{"compound": "aluminum vanadate", "space_group": "F-43m, no. 216", "system": "under 4.5 GPa", "method": "HSE06", "length of lattice vector a [Å]": 7.828, "volumetric mass density [g/cm³]": 1.965, "average nearest-neighbour interatomic distance [Å]": 1.680, "shortest center-to-vertex distance in the O coordination polyhedron [Å]": 1.673, "longest center-to-vertex distance in the O coordination polyhedron [Å]": 1.717, "volumetric change [%]": -3.789}
{"compound": "LaZrCo2Ge2", "space_group": "P-3m1", "method": "r2SCAN", "length of lattice vector a [Å]": 4.213, "unit-cell edge length c [Å]": 7.184, "volumetric mass density [g/cm³]": 7.418, "average nearest-neighbour interatomic distance [Å]": 2.589}
{"compound": "K4ZnSb2", "space_group": "R-3m", "method": "r2SCAN", "length of lattice vector a [Å]": 6.002, "unit-cell edge length c [Å]": 28.82, "volumetric mass density [g/cm³]": 2.578, "average nearest-neighbour interatomic distance [Å]": 3.108, "shortest center-to-vertex distance in the Zn coordination polyhedron [Å]": 2.472, "longest center-to-vertex distance in the Zn coordination polyhedron [Å]": 2.472}
{"compound": "CuAgZnGeS4", "space_group": "I-4, no. 82", "method": "HSE06", "length of lattice vector a [Å]": 5.373, "unit-cell edge length c [Å]": 11.25, "volumetric mass density [g/cm³]": 4.477, "average nearest-neighbour interatomic distance [Å]": 2.305, "shortest center-to-vertex distance in the Ag coordination polyhedron [Å]": 2.518, "longest center-to-vertex distance in the Ag coordination polyhedron [Å]": 2.518}
{"compound": "2H-silicon carbide", "space_group": "P63mc, no. 186", "method": "r2SCAN", "length of lattice vector a [Å]": 3.074, "unit-cell edge length c [Å]": 5.047, "volumetric mass density [g/cm³]": 3.223, "average nearest-neighbour interatomic distance [Å]": 1.882, "shortest center-to-vertex distance in the Si coordination polyhedron [Å]": 1.882, "longest center-to-vertex distance in the Si coordination polyhedron [Å]": 1.897, "observed": "a = 3.08 Å (2H, approximate value), density = 3.18 g/cm³ (α (2H), single crystal, whiskers)"}
{"compound": "K4IBrCl2F4", "space_group": "Amm2, no. 38", "method": "r2SCAN", "length of lattice vector a [Å]": 5.410, "cell parameter along the b axis [Å]": 5.413, "unit-cell edge length c [Å]": 19.70, "volumetric mass density [g/cm³]": 2.937, "average nearest-neighbour interatomic distance [Å]": 2.446, "shortest center-to-vertex distance in the Cl coordination polyhedron [Å]": 2.229}
{"compound": "MgPd2Zn", "space_group": "Cmmm", "method": "r2SCAN", "length of lattice vector a [Å]": 5.894, "cell parameter along the b axis [Å]": 6.654, "unit-cell edge length c [Å]": 2.989, "volumetric mass density [g/cm³]": 8.570, "average nearest-neighbour interatomic distance [Å]": 2.678}
{"compound": "ZrSi2-type hafnium disilicide", "system": "under 4 GPa", "method": "r2SCAN", "length of lattice vector a [Å]": 3.628, "cell parameter along the b axis [Å]": 14.37, "unit-cell edge length c [Å]": 3.619, "volumetric mass density [g/cm³]": 8.260, "average nearest-neighbour interatomic distance [Å]": 2.536, "shortest center-to-vertex distance in the Hf coordination polyhedron [Å]": 2.666, "observed": "HfSi2 (C49, Cmcm) at ambient pressure: density = 8030 kg/m³, or 8.03 g/cm³; HfSi2 (Cmcm): a = 3.672, b = 14.57, c = 3.641 Å (diffraction, on the paper's own axes)"}
{"compound": "Ba3MoO6", "space_group": "R-3, no. 148", "method": "HSE06", "length of lattice vector a [Å]": 10.27, "unit-cell edge length c [Å]": 11.98, "volumetric mass density [g/cm³]": 5.501, "average nearest-neighbour interatomic distance [Å]": 2.135, "mean separation ⟨d⟩ between molybdenum and its 6 closest neighbors [Å]": 1.926}
{"compound": "CaTa2O6", "space_group": "C2/m", "method": "PBEsol", "remark": "doubtful", "length of lattice vector a [Å]": 9.975}
{"compound": "rock-salt magnesium selenide", "method": "r2SCAN", "length of lattice vector a [Å]": 5.464, "volumetric mass density [g/cm³]": 4.205, "average nearest-neighbour interatomic distance [Å]": 2.732, "mean separation ⟨d⟩ between magnesium and its 6 closest neighbors [Å]": 2.732, "observed": "a = 5.45 Å (rock-salt, 298 K), density = 4.21 g/cm³ (rock salt)"}
{"compound": "CrFe2Pd2", "space_group": "I4/mmm", "system": "at 3 GPa", "method": "r2SCAN", "remark": "doubtful", "length of lattice vector a [Å]": 2.695, "unit-cell edge length c [Å]": 18.49, "volumetric mass density [g/cm³]": 9.313, "average nearest-neighbour interatomic distance [Å]": 2.615, "shortest center-to-vertex distance in the Cr coordination polyhedron [Å]": 2.608, "longest center-to-vertex distance in the Cr coordination polyhedron [Å]": 2.695}
{"compound": "TiMoSiGe", "space_group": "Pmm2", "method": "PBEsol", "length of lattice vector a [Å]": 2.965, "cell parameter along the b axis [Å]": 7.910, "unit-cell edge length c [Å]": 5.134, "volumetric mass density [g/cm³]": 6.744, "average nearest-neighbour interatomic distance [Å]": 2.587}
{"compound": "VWRhPt", "space_group": "Pmmm, no. 47", "method": "r2SCAN", "length of lattice vector a [Å]": 3.793, "cell parameter along the b axis [Å]": 3.849, "unit-cell edge length c [Å]": 3.916, "volumetric mass density [g/cm³]": 15.47, "average nearest-neighbour interatomic distance [Å]": 2.702, "shortest center-to-vertex distance in the Pt coordination polyhedron [Å]": 2.702}
{"compound": "Mg2ScPd3", "space_group": "P4/mmm, no. 123", "system": "+1.5% [110] uniaxial strain", "method": "r2SCAN", "length of lattice vector a [Å]": 3.276, "unit-cell edge length c [Å]": 9.284, "volumetric mass density [g/cm³]": 6.881, "average nearest-neighbour interatomic distance [Å]": 2.764, "shortest center-to-vertex distance in the Sc coordination polyhedron [Å]": 2.788, "longest center-to-vertex distance in the Sc coordination polyhedron [Å]": 2.816}
{"compound": "ordered K0.5Na0.5InI2", "space_group": "P2/m, no. 10", "method": "HSE06", "length of lattice vector a [Å]": 8.503, "cell parameter along the b axis [Å]": 4.901, "unit-cell edge length c [Å]": 8.569, "volumetric mass density [g/cm³]": 3.936, "average nearest-neighbour interatomic distance [Å]": 3.422, "conventional unit cell angle β [deg]": 109.2}
{"compound": "Ba3PtO4", "space_group": "I4/mmm, no. 139", "system": "ε_biax = +1% in the (001) plane", "method": "r2SCAN", "length of lattice vector a [Å]": 6.463, "unit-cell edge length c [Å]": 7.077, "volumetric mass density [g/cm³]": 7.539, "average nearest-neighbour interatomic distance [Å]": 2.325, "shortest center-to-vertex distance in the Pt coordination polyhedron [Å]": 2.057, "longest center-to-vertex distance in the Pt coordination polyhedron [Å]": 2.057}
{"compound": "Ba2CoO3", "space_group": "Immm, no. 71", "method": "r2SCAN", "length of lattice vector a [Å]": 3.863, "cell parameter along the b axis [Å]": 4.023, "volumetric mass density [g/cm³]": 6.281, "average nearest-neighbour interatomic distance [Å]": 2.169, "mean separation ⟨d⟩ between cobalt and its 4 closest neighbors [Å]": 1.944}
{"compound": "In4Ga3P3As4", "space_group": "R3m, no. 160", "method": "r2SCAN", "length of lattice vector a [Å]": 4.123, "unit-cell edge length c [Å]": 70.95, "volumetric mass density [g/cm³]": 5.061, "average nearest-neighbour interatomic distance [Å]": 2.481, "shortest center-to-vertex distance in the As coordination polyhedron [Å]": 2.443, "longest center-to-vertex distance in the As coordination polyhedron [Å]": 2.644}
{"compound": "FeNbF6", "space_group": "Fm-3m", "method": "PBEsol", "length of lattice vector a [Å]": 7.988, "volumetric mass density [g/cm³]": 3.425, "average nearest-neighbour interatomic distance [Å]": 1.974, "shortest center-to-vertex distance in the Fe coordination polyhedron [Å]": 2.028, "longest center-to-vertex distance in the Fe coordination polyhedron [Å]": 2.028}
{"compound": "CGe2Si5", "space_group": "I-42m, no. 121", "method": "HSE06", "length of lattice vector a [Å]": 5.216, "unit-cell edge length c [Å]": 10.36, "volumetric mass density [g/cm³]": 3.508, "average nearest-neighbour interatomic distance [Å]": 2.107, "shortest center-to-vertex distance in the C coordination polyhedron [Å]": 1.948, "longest center-to-vertex distance in the C coordination polyhedron [Å]": 1.948}
{"compound": "InSiTe3", "space_group": "C2/m, no. 12", "method": "r2SCAN+rVV10", "length of lattice vector a [Å]": 7.066, "cell parameter along the b axis [Å]": 12.25, "unit-cell edge length c [Å]": 7.674, "volumetric mass density [g/cm³]": 5.516, "average nearest-neighbour interatomic distance [Å]": 2.568, "conventional unit cell angle β [deg]": 107.6}
{"compound": "Pt5Ge", "space_group": "P-1, no. 2", "method": "r2SCAN", "length of lattice vector a [Å]": 4.093, "cell parameter along the b axis [Å]": 4.885, "unit-cell edge length c [Å]": 5.584, "volumetric mass density [g/cm³]": 18.89, "average nearest-neighbour interatomic distance [Å]": 2.563, "mean separation ⟨d⟩ between germanium and its 12 closest neighbors [Å]": 2.778}
{"compound": "Ta2NbW5", "space_group": "P-4m2", "method": "r2SCAN", "length of lattice vector a [Å]": 4.534, "unit-cell edge length c [Å]": 6.426, "volumetric mass density [g/cm³]": 17.27, "average nearest-neighbour interatomic distance [Å]": 2.774}
{"compound": "SrIrCuZn", "space_group": "R3m, no. 160", "system": "-1.5% [1-100] uniaxial strain", "method": "r2SCAN", "length of lattice vector a [Å]": 4.280, "unit-cell edge length c [Å]": 15.78, "volumetric mass density [g/cm³]": 8.050, "average nearest-neighbour interatomic distance [Å]": 2.587, "shortest center-to-vertex distance in the Sr coordination polyhedron [Å]": 2.908, "longest center-to-vertex distance in the Sr coordination polyhedron [Å]": 3.754}
{"compound": "Nb3Sb", "space_group": "Pm-3n, no. 223", "method": "r2SCAN", "length of lattice vector a [Å]": 5.281, "volumetric mass density [g/cm³]": 9.032, "average nearest-neighbour interatomic distance [Å]": 2.718, "shortest center-to-vertex distance in the Nb coordination polyhedron [Å]": 2.640, "longest center-to-vertex distance in the Nb coordination polyhedron [Å]": 3.234, "observed": "a = 5.26 Å (powder), density = 9.126 g/cm³ (β-W)"}
{"compound": "gittinsite (CaZrSi2O7)", "method": "r2SCAN", "length of lattice vector a [Å]": 6.855, "cell parameter along the b axis [Å]": 8.678, "unit-cell edge length c [Å]": 4.690, "volumetric mass density [g/cm³]": 3.638, "average nearest-neighbour interatomic distance [Å]": 1.725, "conventional unit cell angle β [deg]": 101.5, "observed": "a = 6.852 Å (single crystal, single-crystal X-ray diffraction, on the paper's own axes), density = 3.63 g/cm³ (gittinsite)"}
{"compound": "TiTaRuAl", "space_group": "Pmmm, no. 47", "method": "r2SCAN", "length of lattice vector a [Å]": 3.413, "cell parameter along the b axis [Å]": 4.254, "unit-cell edge length c [Å]": 4.258, "volumetric mass density [g/cm³]": 9.584, "average nearest-neighbour interatomic distance [Å]": 2.727}
{"compound": "Ti6C5", "space_group": "C2/m, no. 12", "method": "r2SCAN", "length of lattice vector a [Å]": 5.318, "cell parameter along the b axis [Å]": 9.181, "unit-cell edge length c [Å]": 5.312, "volumetric mass density [g/cm³]": 4.721, "average nearest-neighbour interatomic distance [Å]": 2.082, "conventional unit cell angle β [deg]": 109.6}
{"compound": "CsGaAsH", "space_group": "P3m1", "method": "HSE06", "length of lattice vector a [Å]": 4.146, "unit-cell edge length c [Å]": 6.658, "volumetric mass density [g/cm³]": 4.667, "average nearest-neighbour interatomic distance [Å]": 2.147, "mean separation ⟨d⟩ between arsenic and its 3 closest neighbors [Å]": 2.519}
{"compound": "ordered Mg0.75Zn0.25O", "space_group": "Pmmm, no. 47", "system": "ε_biax = +2.4% in the (001) plane", "method": "r2SCAN", "length of lattice vector a [Å]": 3.056, "cell parameter along the b axis [Å]": 4.315, "unit-cell edge length c [Å]": 5.895, "volumetric mass density [g/cm³]": 4.321, "average nearest-neighbour interatomic distance [Å]": 2.117, "shortest center-to-vertex distance in the Mg coordination polyhedron [Å]": 2.101}
{"compound": "Hg3SSe2", "space_group": "P3m1, no. 156", "system": "under 2 GPa", "method": "r2SCAN", "length of lattice vector a [Å]": 4.258, "unit-cell edge length c [Å]": 20.94, "volumetric mass density [g/cm³]": 7.998, "average nearest-neighbour interatomic distance [Å]": 2.600, "shortest center-to-vertex distance in the Hg coordination polyhedron [Å]": 2.541, "longest center-to-vertex distance in the Hg coordination polyhedron [Å]": 2.663}